First-principles data

Formula & Symmetry & System & measured & Functional & Remark & Static dielectric constant \\
\hline
In2Al5As5P2 & R3m & - & - & DFT-PBEsol & doubtful & 12.5 \\
KRbLi2ZrTe4 & P2 & - & - & DFT-r2SCAN & - & 10.1 \\
ZnV2O6 & Amm2 & +1% biaxial strain in the (001) plane & unstrained ZnV2O6 (C2/m): static permittivity 14.6 (polycrystal, microwave dielectric measurement) & DFT-PBEsol & - & 16.8 \\
AgLiIn2Se4 & I-4 & on the lattice of NaLiIn2Se4 & - & DFT-PBEsol & doubtful & 11.3 \\
AgSeTeY & Cmm2 & - & - & DFT-r2SCAN & doubtful & 18.5 \\
vacancy-ordered double perovskite Br$_{6}$Cs$_{2}$Zr & - & - & - & DFT-r2SCAN & - & 6.6 \\
MgO$_{5}$SiTi & Cc & - & - & r²SCAN+D3(BJ) & - & 48.8 \\
GaO$_{3}$Sb & R3m & at p = 1.5 GPa & - & DFT-PBEsol & - & 18.0 \\
Mg$_{4}$S$_{3}$Se$_{3}$Zn$_{2}$ & P3m1 & - & - & DFT-r2SCAN & - & 7.5 \\
Cd$_{2}$Zr$_{3}$O$_{8}$ (cadmium zirconium oxide) & C2/m & ε_[001] = -1.6%, uniaxial & - & DFT-PBEsol & - & 18.9 \\
CsLiI$_{2}$ (cesium lithium iodide) & Immm & - & - & DFT-PBEsol & - & 7.2 \\
Mg$_{3}$S$_{3}$SeZn & R3m & (11$\bar{2}$0) plane strained biaxially by +1.5% & - & DFT-r2SCAN & - & 7.3 \\
InAlWO6 & P-31c, no. 163 & (0001) biaxial strain, ε = +3% & - & DFT-PBEsol & - & 27.4 \\
RbInO$_{2}$ (rubidium indium oxide) & R$\bar{3}$m & - & - & DFT-PBEsol & - & 11.2 \\
LiAlTe2O8 & C2/m & - & - & DFT-r2SCAN & - & 9.2 \\
ZnTiN$_{2}$ (zinc titanium nitride) & I$\bar{4}$2d & - & - & DFT-r2SCAN & - & 14.5 \\